We ran PBEsol on the Liᵢ⁰ defect in Ba₂ScBiO₆ (R3̄) (30 atoms per supercell) (remark: doubtful: the moment doesn't fit the electron count, so bands are partly filled on this k-mesh) and found that its net spin moment of the cell is 0.634 μB and its largest spin moment on one atom is 0.102 μB.
We ran MACE-MPA-0 (machine-learned potential) on the (112̄0) face of Fe₅Co (P3̄m1) (d_slab = 7.9 Å) and found that its surface energy is 2.50 J/m2.
We ran HISS on ZrNi6Si4 (P-6m2) and found that its density of states within about 0.4 eV of the Fermi level is 0.344 states/eV per atom.
We ran N12-SX on a freestanding sheet of CoTeBr (C2/m) (2 layers thick) and found that its electron affinity is 3.84 eV.
When As substituting for O (next to 2 Ca and 4 Sr) in Sr3CaO4 (Pm-3m) (1 in 16) is calculated with HSE06, the computed widest gap near the Fermi level is 2.126 eV, the computed gap between filled and empty levels is 0.976 eV, the net spin moment of the cell is 1 μB and the largest spin moment on one atom is 0.560 μB.
When the V_In⁰ defect in BaAg₃In₄ (P4/mmm) (32-atom supercell, referenced to the pure elements) is calculated with HSE06 (remark: doubtful: it includes the strain energy of another functional's geometry), the formation energy is 1.05 eV.
We ran HSE06 on the Al_In⁰ defect (site 3 of 3) in ordered In₀.₃₇₅Ga₀.₅Al₀.₁₂₅As (Amm2) (32-atom supercell, referenced to the pure elements) (remark: doubtful: it includes the strain energy of another functional's geometry) and found that its formation energy is -0.45 eV.
We ran PBEsol on the V_Si⁰ defect in LaZnSi (I4₁md) (30 atoms per supercell) and found that its density of states within about 0.4 eV of the Fermi level is 0.670 states/eV per atom.
We ran HSE06 on the Cu_Pt defect in VPt₃ (P6₃/mmc) (1 of 18 replaced) (remark: doubtful: the cells may be in different spin or electronic states, so their differences needn't come from the stated change) and found that its density of states within about 0.4 eV of the Fermi level is 0.510 states/eV per atom, its spin polarisation near the Fermi level is 27.77 %, its net spin moment of the cell is 7.956 μB and its largest spin moment on one atom is 1.712 μB.
When the V_Cu⁰ defect (site 2 of 2) in AgCu₂I₄ (I4̄) (35 atoms per supercell) is calculated with HSE06, the density of states within about 0.4 eV of the Fermi level is 0.705 states/eV per atom.
We ran RS-DDH on the Ba_Y defect in A-type yttria (1 of 18 replaced) and found that its net spin moment of the cell is 1 μB and its largest spin moment on one atom is 0.319 μB.
We ran MACE-MPA-0 (machine-learned potential) on Na₂Te₂AsPO₁₀ (P1) and found that its transverse speed of sound in a polycrystal is 2.297 km/s and its elastic Debye temperature is 308.1 K.
When the In_Nb defect in layered lithium niobite (1 of 8 replaced) is calculated with HSE06, the computed widest gap near the Fermi level is 1.375 eV and the computed gap between filled and empty levels is 0.116 eV.
When the Pb_Hg defect in zinc blende mercuric sulfide (dopant: Pb, 6.25%) is calculated with SCAN+rVV10, the computed widest gap near the Fermi level is 0.383 eV and the computed gap between filled and empty levels is 0.383 eV. In the lab, HgS (F-43m) shows an optical gap of 0.54 eV (film, absorption edge from transmission and reflection).
We ran r2SCAN+rVV10 on the Gaᵢ⁰ defect in Ga₃Al₃As₄Sb₂ (Pmm2) (24-atom supercell, referenced to the pure elements) (remark: doubtful: it includes the strain energy of another functional's geometry) and found that its formation energy is 2.45 eV.
We ran HSE06 on the (010) face of ordered GeS₀.₄Se₀.₂Te₀.₄ (Cm) (d_slab = 4.0 Å) and found that its computed band gap is 1.38 eV.
We ran r2SCAN+SOC on the Cl_S defect (next to 3 W) in a sheet of TaW₂SnS₈ (1 of 32 replaced) (remark: doubtful: it includes the strain energy of another functional's geometry) and found that its substitution energy is 0.20 eV.
We ran r2SCAN on BaCa₂O₃ (P3̄m1) and found that its volume is 16.1 Å³/atom.
When the (100) face of NiHfAs₂ (P4/nmm) (d_slab = 7.6 Å) is calculated with r2SCAN, the mean distance to the nearest neighbour is 2.476 Å, the distance between the film's outermost nuclei is 6.177 Å and the shortest distance between two atoms is 2.259 Å.
When MgV₃O₄F₄ (Pm) is calculated with r2SCAN, the largest spin moment on one atom is 1.781 μB.
We ran HSE06 on the (100) face of Nb₄N₅ (I4/m) (d_slab = 13.7 Å) (remark: doubtful: the cell may not be fully relaxed) and found that its work function is 3.00 eV.
When AuCu (Pmma) is calculated with r2SCAN, the lattice constant a is 4.524 Å, the lattice constant b is 2.798 Å and the lattice constant c is 4.595 Å.
When the (101) face of HoCuAs₂ (P4/nmm) (d_slab = 3.6 Å) is calculated with PBEsol, the density of states within about 0.2 eV of the Fermi level is 0.978 states/eV per atom, the spin polarisation near the Fermi level is -72.28 % and the largest spin moment on one atom is 3.549 μB.
When the Cuᵢ⁰ defect in CdTiTeO₆ (P312) (27-atom supercell, referenced to the pure elements) is calculated with PBEsol, the formation energy is 1.35 eV.